Simulation summary

crystal  space group  case  method  remark  result  experimental value
orthorhombic AsMoP(010) surface  Cmc21  film 11.6 angstroms in thickness  GGA-PBE  -  mean distance to the nearest neighbour 2.391 Å; distance between the film's outermost nuclei 10.57 Å; shortest distance between two atoms 2.304 Å  -
tetragonal nickel  I4/mmm  with +1.5% equibiaxial strain applied parallel to (001)  GGA-PBE  -  density of states within about 0.4 eV of the Fermi level 1.579 states/eV per atom; spin polarisation near the Fermi level -67.04 %; largest spin moment on one atom 0.628 μB  unstrained Ni (Fm-3m): ordered moment = 0.62 μB (for Ni, neutron scattering)
TaW2N3  P-62c  (10-10) surface, 13.0 Å film  GGA-PBEsol  -  work function 4.43 eV  -
orthorhombic FeNi(001) surface  Pmma  film 8.6 angstroms in thickness  MACE-MPA-0 (machine-learned potential)  -  surface energy 2.37 J/m2  -
CoNi  Pmmn  -  GGA-PBEsol  -  calculated band gap 0.00 eV  -
orthorhombic CoFeMn  Fmm2  -  GGA-PBEsol  doubtful  density of states within about 0.2 eV of the Fermi level 1.584 states/eV per atom; mean Fermi velocity 2.345 10⁵ m/s; spin polarisation near the Fermi level 7.76 %  -
tetragonal CNNb2  P4/mmm  -  GGA-PBE  doubtful  density of states within about 0.4 eV of the Fermi level 0.462 states/eV per atom  -
trigonal Li2N2Sn(10-11) surface  P-3m1  film 7.5 angstroms in thickness  PBE+D3(BJ)  -  ionization energy 3.08 eV  -
monoclinic CoGe2Ni3Si2  Pm  -  rSCAN  -  density of states within about 0.4 eV of the Fermi level 0.317 states/eV per atom  -
monoclinic O6Si2Sn  C2/c  -  HSE06@PBE  -  calculated smallest direct gap 4.902 eV  -
zinc-blende GaP  F-43m  (110) surface, 11.5 Å film  r2SCAN meta-GGA  -  ionization energy 5.55 eV  ionisation energy = 5.98 eV (single crystal, (110) face, 1x1 surface)
trigonal AlGaN2(11-20) surface  P3m1  film 6.3 angstroms in thickness  PBE+D3(BJ)  -  ionization energy 5.82 eV  -
trigonal HfSe2Te2Zr  P3m1  I substitutional on Se (next to 3 Hf), 1/8 substitution  GGA-PBE  doubtful: it includes the strain energy of another functional's geometry  substitution energy 0.61 eV  -
Fe4Co  I4/m  (110) surface, 8.9 Å film  GGA-PBEsol  -  surface energy 2.97 J/m2  -
monoclinic GaN6Sc5  C2/m  -  GGA-PBEsol  -  mean distance from Sc to its 6 nearest neighbours 2.224 Å  -
TiPBr  -  neutral Br vacancy in a sheet, 36-atom cell  r2SCAN meta-GGA  -  largest spin moment on one atom 0.089 μB  -
orthorhombic ditantalum pentoxide  Pmmn  -  GGA-PBEsol  -  energy of formation -2.90 eV/atom  Ta2O5 (phase not stated): formation enthalpy = -486 kcal/mol (298 K)
rhombohedral C5MoSi4  R3m  neutral C-on-Si antisite defect (site 4 of 4), cell size N_atoms = 40  DFT-LDA  -  density of states within about 0.4 eV of the Fermi level 0.197 states/eV per atom  -
trigonal HSi  P-3m1  two-dimensional structure, layer count 1  r2SCAN+D3(BJ)  -  electron affinity 2.83 eV  -
sinoite (disilicon dinitride oxide)  -  -  HSE06@PBE  -  calculated band gap 6.58 eV  -
tetragonal CoNiSi4  P4/mmm  Ga substitutional on Co, 1/4 substitution  GGA-PBE  -  substitution energy 3.77 eV  -
tetragonal InN2Sc(110) surface  P4/mmm  film 11.4 angstroms in thickness  SevenNet-0 (machine-learned potential)  -  surface energy 0.75 J/m2  -
tetragonal AuCuTi2(110) surface  P4mm  film 9.0 angstroms in thickness  WC  doubtful: it includes the strain energy of another functional's geometry  surface energy 2.03 J/m2  -
Mo  Im-3m  (001) surface, 4.7 Å film  GGA-PBE  -  density of states within about 0.2 eV of the Fermi level 2.184 states/eV per atom  -
cubic zinc monoxide  F-43m  neutral native O interstitial, 32-atom cell, O-rich growth conditions  DFT-LDA  doubtful: it includes the strain energy of another functional's geometry  defect formation energy 1.36 eV  -
orthorhombic GaSbTi  Fdd2  -  PET-OMat-S (machine-learned potential)  -  shear modulus (Hill average) 56.39 GPa; Young's modulus (Hill average) 140.1 GPa  -
cubic Al3GaSb4  P-43m  -  PET-OMat-S (machine-learned potential)  -  transverse speed of sound in a polycrystal 2.572 km/s; elastic Debye temperature 273.0 K  -
rhombohedral indium(II) selenide  -  -  HSE06 hybrid DFT  -  calculated band gap 1.02 eV  band gap = 1.26 eV (300 K, Photoluminescence)
trigonal Co2GeNiSi(11-20) surface  P3m1  film 7.6 angstroms in thickness  rSCAN  -  work function 4.94 eV  -
TiSiC2  P3m1  -  r2SCAN meta-GGA  -  calculated widest gap near the Fermi level 1.022 eV; calculated gap between filled and empty levels 1.022 eV  -
trigonal Mo3N4W  P-3m1  C substitutional on N (next to 3 Mo and 3 W), 1/16 substitution  GGA-PBEsol  -  density of states within about 0.4 eV of the Fermi level 0.377 states/eV per atom  -
rhombohedral AsHg2I(11-20) surface  R3m  film 4.5 angstroms in thickness  MACE-MPA-0 (machine-learned potential)  -  surface energy 0.03 J/m2  -